DFT (PBEsol) predicts that PtZn (P-6m2, No. 187) (lattice parameters set to LiPt values) (remark: without LO-TO splitting) has a highest zone-center phonon frequency of 252 cm-1.

DFT (PBEsol) gives A15 V3Ir (Pm-3n) an electron-phonon coupling constant λ of 0.328 and an electrons' mean free path at 300 K of 5.615 nm.

DFT (PBEsol) predicts that c-BAs (remark: without LO-TO splitting) has a highest zone-center phonon frequency of 691 cm-1. As measured, it has a highest zone-centre phonon of 697.7 cm⁻¹ (zinc blende, single crystal, Raman spectroscopy).

DFT (PBEsol) predicts that Zn4SeO3 (P-43m, No. 215) has a shear modulus (Hill average) of 33.63 GPa, a Young's modulus (Hill average) of 91.86 GPa, a highest zone-centre vibration of the computed cell of 437.4 cm⁻¹, an energy of mixing from ZnSe and ZnO in the F-43m structure of 131.1 meV/atom, a Poisson's ratio (Hill average) of 0.366 and a longitudinal speed of sound in a polycrystal of 5.257 km/s.

DFT (PBEsol) predicts that Zn2STe (R3m, No. 160) has an elastic constant C33 of 116.1 GPa, an elastic constant C44 of 23.35 GPa, a Poisson's ratio (Hill average) of 0.304, a longitudinal speed of sound in a polycrystal of 4.351 km/s, a transverse speed of sound in a polycrystal of 2.310 km/s and an elastic Debye temperature of 268.6 K.

DFT (PBEsol) gives luzonite Ga3AlAs4 a shear modulus (Hill average) of 41.87 GPa, a Young's modulus (Hill average) of 104.7 GPa, a highest zone-centre vibration of the computed cell of 355.0 cm⁻¹, an energy of mixing from GaAs and AlAs in the F-43m structure of 3.390 meV/atom, a Poisson's ratio (Hill average) of 0.251 and a Vickers hardness (empirical estimate) of 6.322 GPa.

SevenNet-l3i5 (machine-learned potential) predicts that B2 MoTa has a formation energy of -0.24 eV/atom.

DFT (PBEsol) predicts that AlB2-type ZrB2 (P6/mmm) has a resistivity times mean free path, ρλ (along c) of 25.05 10⁻¹⁶ Ω m².

DFT-LDA predicts that B2 CsCl has a volume of 31.1 Å³/atom. Experimentally, CsCl (Pm-3m) has a volume of 35.04 Å³/atom (diffraction).

PBE+D3 gives rock-salt SiC (remark: doubtful: it includes the strain energy of another functional's geometry) an energy relative to the wurtzite structure of 717.9 meV/atom.

r2SCAN meta-GGA predicts that anti-CdI2-type Ta2C has a resistivity from phonons at 300 K (in the basal plane) of 15.25 μΩ cm, a resistivity from phonons at 300 K (along c) of 12.05 μΩ cm, an electron-phonon coupling constant λ of 0.196 and an electrons' mean free path at 300 K of 17.71 nm. Experiment gives it a resistivity of 49 μΩ cm (293 K).

PET-OMat-S (machine-learned potential) predicts that bcc Zr has an energy relative to the hcp structure of 95.65 meV/atom.

PBE+rVV10L gives hcp Ag (P63/mmc, No. 194) a resistivity times mean free path, ρλ (in the basal plane) of 7.989 10⁻¹⁶ Ω m² and a resistivity times mean free path, ρλ (along c) of 8.751 10⁻¹⁶ Ω m².

r2SCAN meta-GGA predicts that W2TaMo (P4mm, No. 99) has a calculated band gap of 0.00 eV.

DFT (PBE) gives zinc-blende ZnS (F-43m) (-3% biaxial strain in the (001) plane) a calculated band gap of 2.03 eV. Experiment gives unstrained ZnS (zinc blende, F-43m) a band gap of 3.68 eV (direct, bulk).

PW91 gives antifluorite Li2Se (Fm-3m) (at 3 GPa) a calculated smallest direct gap of 3.703 eV.

rigid-ion Morse (force field) predicts that α-Li2O ((111)-plane biaxial strain: +2.4%) has an energy relative to the unstrained cell of 6.510 meV/atom and a mean in-plane stress, positive in tension of 5.066 GPa.

revPBE predicts that MgAgAs-type SnNiHf ((001)-plane biaxial strain: +1.2%) has a calculated band gap of 0.33 eV. As measured, SnNiHf (half-Heusler, F-43m) has a band gap of 0.22 eV (approximate, undoped).

DFT-LDA gives Al3Ti (Cmmm, No. 65) (lattice parameters set to CuAl3 values) a density of states within about 0.2 eV of the Fermi level of 0.524 states/eV per atom and a mean Fermi velocity of 4.696 10⁵ m/s.

r2SCAN meta-GGA predicts that Al3Ag (I4/mmm, No. 139) has a phonon-limited resistivity at 300 K of 5.9 μΩ cm.

PBE0@PBE predicts that CaF2 (Fm-3m) has a calculated band gap of 10.30 eV. When it is measured, the band gap is 12.0 eV (approximate value).

DFT (PBEsol) predicts that Ni2CaP2 (I4/mmm, No. 139) has a lattice constant a of 3.862 Å, a lattice constant c of 9.259 Å, a density of 5.277 g/cm³ and a mean distance to the nearest neighbour of 2.397 Å. As measured, it has a = 3.916, c = 9.363 Å.

PET-OMAD-S (machine-learned potential) gives In4As3Sb (P3m1) a formation energy of -0.15 eV/atom.

MACE-MPA-0 (machine-learned potential) predicts that hexagonal WC (+1.2% strain applied along the [0001] axis) has an energy relative to the unstrained cell of 3.553 meV/atom and a uniaxial stress, positive in tension of 9.353 GPa.

DFT-LDA gives α-NiS (P63/mmc, No. 194) (-1.6% strain applied along the [1-100] axis) (remark: doubtful) a mean Fermi velocity of 3.514 10⁵ m/s.

GFN1-xTB (tight binding) predicts that GaAlP2 (P-4m2, No. 115) has an energy of mixing from GaP and AlP in the F-43m structure of -46.24 meV/atom.

MACE-MPA-0 (machine-learned potential) gives VNbN2 (P-6m2, No. 187) a formation energy of -0.93 eV/atom.

r2SCAN meta-GGA predicts that Au2S (Pn-3m, No. 224) (+2% equibiaxial strain in (001), other strain components zero) has an energy relative to the unstrained cell of 9.100 meV/atom and a mean in-plane stress, positive in tension of 2.901 GPa.

PET-OMAD-S (machine-learned potential) gives LuNi2 Laves phase (Fd-3m) a bulk modulus of 133 GPa.

r2SCAN meta-GGA predicts that CuZr (P4/nmm, No. 129) has a phonon-limited resistivity at 300 K of 19.2 μΩ cm. In the lab, CuZr (amorphous) shows a resistivity of 178 μΩ cm (metallic glass).

DFT (PBEsol) gives Ga2Ti (P6/mmm, No. 191) a density of 6.793 g/cm³, a mean distance to the nearest neighbour of 2.600 Å, a lattice constant a of 4.277 Å, a lattice constant c of 2.890 Å and a mean distance from the Ga site to its 3 nearest neighbours of 2.470 Å.

r2SCAN meta-GGA gives B1 CaSe (remark: without LO-TO splitting) a highest zone-center phonon frequency of 187 cm-1. Experiment gives CaSe (Fm-3m) a highest zone-centre phonon of 168 cm⁻¹ (single crystal, infrared reflection).